Simulation summary

We ran r²SCAN on K2Ag2GeSe4 (Fddd) and found that its frequency of the lowest Γ-point optical mode (negative values denote imaginary frequencies) is 22.29 cm^-1, its mean high-frequency relative permittivity is 5.619 and its long-wavelength index of refraction (isotropic average) is 2.370.
We ran PET-OMAD-S (machine-learned potential) on SnGe (P63mc) (+2.4% biaxial strain in the (11-20) plane) and found that its frequency of the lowest Γ-point optical mode (negative values denote imaginary frequencies) is 36.28 cm^-1.
When HfTaN2 (P-6m2) is calculated with GGA-PBEsol (remark: without LO-TO splitting), the highest phonon wavenumber at q = 0 (without LO–TO splitting) is 606 cm^-1.
When YScAl4N6 (Cm) (+1.5% biaxial strain in the (001) plane, other dimensions held) is calculated with r²SCAN, the harmonic average of the effective mass of holes over crystal directions is 0.497 m_e, the E_strained − E_unstrained is 6.809 meV atom⁻¹ and the mean in-plane stress (negative in compression) is 7.264 GPa.
We ran rSCAN on Ge2ZrNbO6 (Pmm2) (at 3 GPa) and found that its electronic DOS in a window of about ±0.2 eV centered on the Fermi energy is 0.220 states/eV per atom.
When rock-salt HfN (Fm-3m, no. 225) (+1.2% (001) biaxial strain) is calculated with optB88-vdW, the average volume per atom is 12 Å^3/atom. Measurements on unstrained HfN (Fm-3m) find a volume of 11.53 Å³/atom (diffraction).
When L10 MnPd (P4/mmm) is calculated with GGA-PBE, the formation energy per atom is -0.3 eV atom⁻¹.
When AlTaO4 (P-4m2) is calculated with r²SCAN, the average volume per atom is 10 Å^3/atom. Experimentally, AlTaO4 (C2/m) has a volume of 11.73 Å³/atom (diffraction).
When YCd2InO5 (P63/mmc, no. 194) is calculated with SevenNet-0 (machine-learned potential), the formation energy per atom is -1.9 eV atom⁻¹.
We ran GGA-PBE on 10H-ZnS (+3% (10-10) biaxial strain, out-of-plane dimension fixed) and found that its mean nearest-neighbour distance is 2.390 angstrom, its smallest first-neighbour distance of sulfur is 2.389 angstrom and its longest S bond length in the first coordination shell is 2.420 angstrom.
We ran DFT-LDA on stannite-type Cu2FeSnSe4 and found that its electronic DOS in a window of about ±0.4 eV centered on the Fermi energy is 0.447 states/eV per atom and its largest atomic spin magnetic moment is 3.010 Bohr magnetons.
When Sn3PtSe8 (P-3m1, no. 164) is calculated with rev-vdW-DF2, the formation energy per atom is -0.3 eV atom⁻¹.